DFT results

According to r2SCAN+U, the (100) surface of NiV2O6 (space group P-1) has a surface energy γ of 0.7 J/m2.
According to r2SCAN+rVV10, Sr3InP3 (space group Pnma) has a shear modulus G of 28 GPa and a modulus of elasticity in tension of 70 GPa.
At the r2SCAN+U+rVV10 level, Sr2VBr6 (space group C2/m) (remark: the magnetic order is undecided) shows a largest local moment of 2.61 μ_B, a μ_0M_s of 0.13 T and a ferromagnetic stabilization energy relative to the lowest competing magnetic order of 0.0 meV per magnetic atom.
At the GW (G₀W₀@r2SCAN) level, Ga2GeTe (space group I-42d) (start: r²SCAN) shows a calculated band gap of 1.2 eV.
At the HSE06 hybrid DFT level, lithium metaarsenate (space group R3c) (NSP calculation) shows a mean atomic volume of 8 Å³/atom. As measured, LiAsO3 (R-3) has a volume of 9.48 Å³/atom (diffraction).
At the GGA-PBEsol level, L12 Ni3Ge shows a total magnetic moment per atom of 0.0 μ_B/atom.
According to r2SCAN+U, CuFeV4O12 (space group C2) has a calculated min. direct gap of 0.78 eV.
At the r2SCAN+U level, LaMoO3 (space group Pnma) shows a crystallographic density Dx of 6.98 g/cm^3 and a decomposition energy ΔEd (compound minus competing phases) of -72 meV atom⁻¹.
According to r2SCAN meta-GGA, FeNiAs (space group Pm) has a largest local moment of 2.89 μ_B, a μ_0M_s of 0.00 T, a magnitude of the spin polarization at the Fermi level of 0.00 % and a ferromagnetic stabilization energy relative to the lowest competing magnetic order of -73 meV per magnetic atom.
According to r2SCAN with the gap of G₀W₀@r2SCAN, with independent particles, AgGa2AsSe2 (space group I-4m2) (gap: G0W0) has a largest principal refractive index in the long-wavelength limit of 2.96 and an E0 (Wemple-DiDomenico model) of 2.6 eV.
At the GGA-PBEsol level, LaMgCu (space group P-62m) shows an ω_log of 8.9 meV, an intrinsic London penetration depth of 81 nm, a superconducting coherence length in the clean limit of 73 nm, a relative width of the superconducting gap distribution on the Fermi surface of 22 % and a λ⟨ω²⟩ of 101 meV².
At the r2SCAN with independent particles and HSE06's gap, at 589 nm level, Ba2La2Se5 (space group Cmce) shows a refractive-index anisotropy Δn at 589 nm (when below the direct energy gap) of 0.104 and a real part of the refractive index at 589 nm (provided the direct gap exceeds the photon energy) of 2.75.
According to HSE06 hybrid DFT, bismuth oxyselenide (space group I4/mmm) has a total magnetic moment per atom of 0.0 μ_B/atom.
At the r2SCAN meta-GGA level, Pb11Ta5O26 (space group C2/m) shows an E_form of -2.0 eV atom⁻¹.
At the a learned potential, quasi-harmonic to first order, on a structure that the potential relaxed and DFT didn't level, YHfZr2N4 (space group R3m) shows a thermal expansion coefficient along the c axis at 300 K from a machine-learned potential of 6.5 10⁻⁶/K.
At the r2SCAN+rVV10 level, Sc3SbTe2 (space group R-3m) shows an intermediate-to-maximum principal plasma frequency ratio of 0.94, a solar absorption efficiency of a flat surface of 60 %, a daylight transmittance at a film thickness of 10 nm of 50 %, a LSPR quality factor −ε′/ε″ (λ = 633 nm) of 0.00, an optical reflectivity at a wavelength of 633 nm of 34 % and a variation of reflectance R with polarisation at 633 nm of 1 points.
At the r2SCAN meta-GGA level, AgBS2 (space group I-42d) shows a calculated min. direct gap of 2.52 eV.
According to r2SCAN meta-GGA, SmRhSn (space group P-62m) has an avg. imaginary dielectric constant from band-to-band transitions (800–2500 nm) of 18.9, a volume-normalized absorption cross-section of a small spherical particle in water, averaged over λ = 700–1350 nm of 5.6 μm² per μm³ and a volume-normalized absorption cross-section of a small spherical particle in water, averaged over λ = 400–700 nm of 12.2 μm² per μm³.
At the r2SCAN meta-GGA level, Sc3CuGe3 (space group C2/m) shows a calculated band gap of 0.0 eV.
According to r2SCAN+U+rVV10, PbMn2Cl6(11-22) (space group P-31m) has a surface energy γ of 0.3 J/m2.
At the HSE06 hybrid DFT level, ZrSi2O6 (space group C2/c) shows a calculated band gap of 6.9 eV.
At the r2SCAN meta-GGA level, AgHgAsO4 (space group Cmcm) shows a mean atomic volume of 14 Å³/atom.
At the HSE06 hybrid DFT level, Na2Sn(BO3)2 (space group R-3) shows a calculated min. direct gap of 5.84 eV.
At the r2SCAN+rVV10 level, MgHgCd2S4 (space group Pmn2_1) shows a shear modulus G of 16 GPa and a modulus of elasticity in tension of 45 GPa.
According to HSE06 hybrid DFT, K2AgIrCl6 (space group P-3m1) has a calculated min. direct gap of 3.38 eV and a calculated energy gap including spin-orbit interaction of 3.22 eV.
At the r2SCANh level, LuMoO4 (space group P-1) shows a calculated band gap of 1.8 eV.
At the G₀W₀@r2SCAN level, Ca4Nb2O9 (space group P2_1/c) shows a Nv*K* (electrons, G_0W_0) of 0.8, a me* (G0W0, lightest direction) of 1.07 m₀, an electron effective mass m* from one-shot GW along the axis of largest mass of 2.00 m₀, an assured G₀W₀ conduction-band complexity factor of 0.8 and an assured conduction-band density of states effective mass in the G0W0 approximation of 1.31 m₀.
According to r2SCAN, of the electrons alone, at long wavelengths, lanthanum oxytelluride (space group P-3m1) has a birefringence δ of 0.035 and a refraction index of 2.424.
According to r2SCAN meta-GGA, MgBeSn2P4 (space group I-4) has a calculated min. direct gap of 1.51 eV.
At the HSE06 hybrid DFT level, SrZr(BO3)2 (space group R-3) shows a total magnetic moment per atom of 0.0 μ_B/atom.
At the HSE06 with independent particles, at long wavelengths level, Gd2H4S (space group R-3m) shows a static birefringence Δn (HSE06, IPA) of 0.153 and a long-wavelength refractive index (HSE06-IPA) of 2.54.
According to r2SCAN meta-GGA, the (101) surface of La2CoO4 (space group P42/ncm) (remark: may be polar) has a surface energy γ of 1.1 J/m2.